{"compound": "InGaTe5", "space_group": "I-4", "method": "HSE06@PBE", "calculated band gap [eV]": 1.3}
{"compound": "Ag", "space_group": "Fm-3m", "system": "(110) surface, 7.1 Å film", "expt.": "bulk Ag (Fm-3m): band gap 0 eV (a metal, no gap)", "method": "LDA", "calculated band gap [eV]": 0.0}
{"compound": "(010)-oriented Pb4SnS3Te2 surface", "space_group": "I4mm", "system": "9.3 Å film", "method": "PBE", "calculated band gap [eV]": 0.4}
{"compound": "GeC", "system": "sheet", "method": "HSE06", "calculated band gap [eV]": 2.9}